formula  space group  case  expt.  method  mean atomic volume [Å^3/atom]
sodium fluoride NaF₅  No. 141  -  -  DFT (r2SCAN)  12.9
Li2RhGa  F-43m  -1.2% biaxial strain in the (001) plane  unstrained Li2RhGa (F-43m): volume = 13.72 Å³/atom (diffraction)  rev-vdW-DF2  13.3
BaMnAl₆ intermetallic  No. 123  -  -  DFT (r2SCAN)  21.1
silver indium aluminum selenide Ag₃InAl₂Se₆  No. 82  -  -  DFT-PBEsol  25.1
Pb4STe3  R-3m  R3m order with 12% unlike pairs  -  PET-OMat-S (machine-learned potential)  33.2
Y6Au4AlGa  Cmmm  -  -  DFT-PBEsol  22.4
barium lead iodide BaPbI  No. 166  -  -  HSE06+D3(BJ)  41.1
Ag₈Ni intermetallic  No. 139  (001) plane strained biaxially by +1.5%  -  DFT (r2SCAN)  16.6
ordered In₀.₅Ga₀.₅Te₀.₅S₀.₅  No. 6  Pm configuration, 0% heteroatomic pairs  -  rev-vdW-DF2  28.9
Rb2Ag2ZrSe4  C222  at 2 GPa  -  hybrid DFT (HSE06)  28.7
C₆H₁₁NO₂  No. 33  P = 2 GPa  -  HSE06+D3  7.2
ordered Ta₀.₅Nb₀.₅MnCr  No. 44  -  -  DFT-PBEsol  13.1
cobalt gallium germanide Co₂GaGe  No. 225  uniaxial [111] strain of +1.5%  -  PET-OMat-S (machine-learned potential)  12.3
C15 ScNi₂  -  P = 10 GPa  ScNi2 (Fd-3m) at ambient pressure: volume = 13.84 Å³/atom (diffraction)  DFT (r2SCAN)  12.7
Y6NiGe2  P-62m  +1% biaxial strain in the (10-10) plane  -  DFT (r2SCAN)  25.3
BaCr2O5  Pmmn  +1.5% uniaxial strain along [001]  -  MACE-MPA-0 (machine-learned potential)  15.2
Pb₆SSeTe₄  No. 8  (100) plane strained biaxially by -2%  -  GFN1-xTB (tight binding)  27.2
cubic Laves phase NpRu₂  -  -  volume = 17.20 Å³/atom (diffraction)  DFT-PBEsol  16.6
nickel antimonide Ni₃Sb₂  No. 72  (001) plane strained biaxially by +1%  -  DFT-PBEsol  15.6
Ga6AlBN4As4  P1  -1.5% biaxial strain in the (001) plane  -  PET-OMat-S+D3(BJ) (machine-learned potential)  15.3
CuAsS4  C2/m  -  -  r2SCAN+D3(BJ)  18.2
SiCl₄  No. 217  P = 2 GPa  -  r2SCAN+D4  27.2
LaZrPd₆ intermetallic  No. 123  uniaxial [100] strain of +1.5%  -  DFT-PBEsol  16.8
coesite (SiO2)  C2/c  -2.4% uniaxial strain along [001]  unstrained SiO2 (C2/c): volume = 11.45 Å³/atom (diffraction)  PET-MAD-S 1.6+D3(BJ) (machine-learned potential)  11.2